[r2SCAN] cupric phosphate (Cu₃(PO₄)₂) in P1̄, #2: phonon cut-off frequency ν_max = 1168 cm-1, maximum ω_LO(Γ) = 1168 cm-1, average phonon frequency ⟨ω⟩ = 463 cm-1, Debye temperature from the mean phonon frequency = 888 K, widest phononic band gap = 226 cm-1, zero-point vibrational energy (ZPVE) = 86.1 meV per atom
[r2SCAN+rVV10] AuBr₂Cl₂Rb in C2/c, #15: phonon cut-off frequency ν_max = 357 cm-1, maximum ω_LO(Γ) = 353 cm-1, average phonon frequency ⟨ω⟩ = 126 cm-1, Debye temperature from the mean phonon frequency = 242 K, widest phononic band gap = 75 cm-1, zero-point vibrational energy (ZPVE) = 23.5 meV per atom
[r2SCAN] TiCuSi in Pnma: phonon cut-off frequency ν_max = 406 cm-1, average phonon frequency ⟨ω⟩ = 246 cm-1, Debye temperature from the mean phonon frequency = 473 K, widest phononic band gap = 69 cm-1, zero-point vibrational energy (ZPVE) = 45.8 meV per atom, heat capacity per unit mass at constant volume and 298 K = 0.471 kJ/(kg K)
[r2SCAN] ZrCoP in Pnma (remark: may be too low, without LO-TO splitting): phonon cut-off frequency ν_max = 417 cm-1
[r2SCAN] BeMgSe₂ in I4̄2d, #122: phonon cut-off frequency ν_max = 513 cm-1, maximum ω_LO(Γ) = 510 cm-1, average phonon frequency ⟨ω⟩ = 249 cm-1, Debye temperature from the mean phonon frequency = 477 K, widest phononic band gap = 83 cm-1, zero-point vibrational energy (ZPVE) = 46.3 meV per atom
[r2SCAN] Mg₁₂Sn₇Sr₂ in P3̄, #147 (remark: has imaginary modes; may be too low, without LO-TO splitting): phonon cut-off frequency ν_max = 269 cm-1
[r2SCAN+rVV10] Ba₂MnSe₂Te in Pnma, #62: phonon cut-off frequency ν_max = 239 cm-1, average phonon frequency ⟨ω⟩ = 111 cm-1, Debye temperature from the mean phonon frequency = 214 K, widest phononic band gap = 34 cm-1, zero-point vibrational energy (ZPVE) = 20.7 meV per atom, heat capacity per unit mass at constant volume and 298 K = 0.236 kJ/(kg K)
[r2SCAN+rVV10] Se₃V in P2₁/m, #11 (remark: may be too low, without LO-TO splitting): phonon cut-off frequency ν_max = 342 cm-1
[r2SCAN] ScPO4 in P63mc: phonon cut-off frequency ν_max = 1206 cm-1, average phonon frequency ⟨ω⟩ = 478 cm-1, Debye temperature from the mean phonon frequency = 918 K, widest phononic band gap = 374 cm-1, zero-point vibrational energy (ZPVE) = 89.0 meV per atom, heat capacity per unit mass at constant volume and 298 K = 0.706 kJ/(kg K)
[r2SCAN] Zn2AlCr3Se8 in R-3m: phonon cut-off frequency ν_max = 350 cm-1, maximum ω_LO(Γ) = 345 cm-1, average phonon frequency ⟨ω⟩ = 181 cm-1, Debye temperature from the mean phonon frequency = 347 K, widest phononic band gap = 0 cm-1, zero-point vibrational energy (ZPVE) = 33.7 meV per atom
[r2SCAN] F₁₀RbSm₃ in Fm3̄m, #225: phonon cut-off frequency ν_max = 529 cm-1, maximum ω_LO(Γ) = 529 cm-1, average phonon frequency ⟨ω⟩ = 233 cm-1, Debye temperature from the mean phonon frequency = 447 K, widest phononic band gap = 67 cm-1, zero-point vibrational energy (ZPVE) = 43.3 meV per atom
[r2SCAN+rVV10] CuIn₅S₄Se₄ in P4̄2m, #111: phonon cut-off frequency ν_max = 361 cm-1, average phonon frequency ⟨ω⟩ = 163 cm-1, Debye temperature from the mean phonon frequency = 313 K, widest phononic band gap = 54 cm-1, zero-point vibrational energy (ZPVE) = 30.3 meV per atom, heat capacity per unit mass at constant volume and 298 K = 0.302 kJ/(kg K)
[r2SCAN+U+rVV10] Br₂Mn₄O₇SiTe in P2₁/m, #11: phonon cut-off frequency ν_max = 965 cm-1, maximum ω_LO(Γ) = 965 cm-1, average phonon frequency ⟨ω⟩ = 322 cm-1, Debye temperature from the mean phonon frequency = 617 K, widest phononic band gap = 106 cm-1, zero-point vibrational energy (ZPVE) = 59.8 meV per atom
[r2SCAN] HoMoO4F in P21/c: phonon cut-off frequency ν_max = 997 cm-1, maximum ω_LO(Γ) = 997 cm-1, average phonon frequency ⟨ω⟩ = 361 cm-1, Debye temperature from the mean phonon frequency = 692 K, widest phononic band gap = 237 cm-1, zero-point vibrational energy (ZPVE) = 67.1 meV per atom
[r2SCAN+rVV10] AsSeI in P21/c: phonon cut-off frequency ν_max = 268 cm-1, maximum ω_LO(Γ) = 268 cm-1, average phonon frequency ⟨ω⟩ = 120 cm-1, Debye temperature from the mean phonon frequency = 231 K, widest phononic band gap = 21 cm-1, zero-point vibrational energy (ZPVE) = 22.4 meV per atom
[r2SCAN] Cu₂In₂S₆Si in Cc, #9: phonon cut-off frequency ν_max = 591 cm-1, maximum ω_LO(Γ) = 587 cm-1, average phonon frequency ⟨ω⟩ = 213 cm-1, Debye temperature from the mean phonon frequency = 410 K, widest phononic band gap = 92 cm-1, zero-point vibrational energy (ZPVE) = 39.7 meV per atom
[r2SCAN+rVV10] C₄H₆FN₃Zn in I4̄2d, #122: phonon cut-off frequency ν_max = 3146 cm-1, average phonon frequency ⟨ω⟩ = 1058 cm-1, Debye temperature from the mean phonon frequency = 2030 K, widest phononic band gap = 1487 cm-1, zero-point vibrational energy (ZPVE) = 196.8 meV per atom, heat capacity per unit mass at constant volume and 298 K = 0.878 kJ/(kg K)
[r2SCAN] AsLiSr in Pnma, #62: phonon cut-off frequency ν_max = 367 cm-1, maximum ω_LO(Γ) = 366 cm-1, average phonon frequency ⟨ω⟩ = 181 cm-1, Debye temperature from the mean phonon frequency = 347 K, widest phononic band gap = 63 cm-1, zero-point vibrational energy (ZPVE) = 33.7 meV per atom
[r2SCAN] Bi₂Cu₂O₂SeTe in P4mm, #99 (remark: may be too low, without LO-TO splitting): phonon cut-off frequency ν_max = 465 cm-1
[r2SCAN] Ba₂O₆TiZr in Fm3̄m, #225: phonon cut-off frequency ν_max = 779 cm-1, average phonon frequency ⟨ω⟩ = 295 cm-1, Debye temperature from the mean phonon frequency = 566 K, widest phononic band gap = 183 cm-1, zero-point vibrational energy (ZPVE) = 54.9 meV per atom, heat capacity per unit mass at constant volume and 298 K = 0.404 kJ/(kg K)
[r2SCAN] Sr3CaIrO6 in R-3c (remark: may be too low, without LO-TO splitting): phonon cut-off frequency ν_max = 614 cm-1
[r2SCAN+U] CrO₂Si in P2/c, #13 (remark: has imaginary modes; may be too low, without LO-TO splitting): phonon cut-off frequency ν_max = 607 cm-1
[r2SCAN+U] CrIn₂O₆Zn in P1, #1: phonon cut-off frequency ν_max = 688 cm-1, maximum ω_LO(Γ) = 683 cm-1, average phonon frequency ⟨ω⟩ = 345 cm-1, Debye temperature from the mean phonon frequency = 662 K, widest phononic band gap = 0 cm-1, zero-point vibrational energy (ZPVE) = 64.2 meV per atom
[r2SCAN] BiCu3S4 in Pmn21: phonon cut-off frequency ν_max = 312 cm-1, average phonon frequency ⟨ω⟩ = 175 cm-1, Debye temperature from the mean phonon frequency = 336 K, widest phononic band gap = 16 cm-1, zero-point vibrational energy (ZPVE) = 32.6 meV per atom, heat capacity per unit mass at constant volume and 298 K = 0.351 kJ/(kg K)
[r2SCAN] CuNaSe in P4/nmm, #129: phonon cut-off frequency ν_max = 210 cm-1, maximum ω_LO(Γ) = 204 cm-1, average phonon frequency ⟨ω⟩ = 125 cm-1, Debye temperature from the mean phonon frequency = 240 K, widest phononic band gap = 0 cm-1, zero-point vibrational energy (ZPVE) = 23.3 meV per atom
[r2SCAN+rVV10] cadmium(II) sulfide (CdS) in Pmmn, #59: phonon cut-off frequency ν_max = 346 cm-1, average phonon frequency ⟨ω⟩ = 169 cm-1, Debye temperature from the mean phonon frequency = 324 K, widest phononic band gap = 34 cm-1, zero-point vibrational energy (ZPVE) = 31.4 meV per atom, heat capacity per unit mass at constant volume and 298 K = 0.321 kJ/(kg K) [measured: CdS (wurtzite, P63mc): Debye temperature = 219.32 K (from elastic constants)]
[r2SCAN] LiDyW2O8 in P2/c (remark: has imaginary modes): phonon cut-off frequency ν_max = 934 cm-1, maximum ω_LO(Γ) = 934 cm-1
[r2SCAN] AsCV₂ in P6₃/mmc, #194: phonon cut-off frequency ν_max = 642 cm-1, average phonon frequency ⟨ω⟩ = 324 cm-1, Debye temperature from the mean phonon frequency = 622 K, widest phononic band gap = 187 cm-1, zero-point vibrational energy (ZPVE) = 60.3 meV per atom, heat capacity per unit mass at constant volume and 298 K = 0.424 kJ/(kg K) [measured: Debye temperature = 444 K (211 MAX phase, calorimetric)]
[r2SCAN] H₈Mg₂Na₂Ru in Pbam, #55: phonon cut-off frequency ν_max = 1929 cm-1, average phonon frequency ⟨ω⟩ = 703 cm-1, Debye temperature from the mean phonon frequency = 1348 K, widest phononic band gap = 301 cm-1, zero-point vibrational energy (ZPVE) = 130.7 meV per atom, heat capacity per unit mass at constant volume and 298 K = 0.859 kJ/(kg K)
[r2SCAN+rVV10] Se2F in P1: phonon cut-off frequency ν_max = 490 cm-1, maximum ω_LO(Γ) = 489 cm-1, average phonon frequency ⟨ω⟩ = 179 cm-1, Debye temperature from the mean phonon frequency = 343 K, widest phononic band gap = 104 cm-1, zero-point vibrational energy (ZPVE) = 33.2 meV per atom
[r2SCAN+rVV10] InSeTe₂ in P2₁/m, #11: phonon cut-off frequency ν_max = 207 cm-1, average phonon frequency ⟨ω⟩ = 104 cm-1, Debye temperature from the mean phonon frequency = 200 K, widest phononic band gap = 21 cm-1, zero-point vibrational energy (ZPVE) = 19.4 meV per atom, heat capacity per unit mass at constant volume and 298 K = 0.217 kJ/(kg K)
[r2SCAN] phenakite (beryllium orthosilicate): phonon cut-off frequency ν_max = 1122 cm-1, maximum ω_LO(Γ) = 1122 cm-1, average phonon frequency ⟨ω⟩ = 598 cm-1, Debye temperature from the mean phonon frequency = 1148 K, widest phononic band gap = 32 cm-1, zero-point vibrational energy (ZPVE) = 111.3 meV per atom [measured: Debye temperature = 939 K (calorimetric, low-temperature heat capacity)]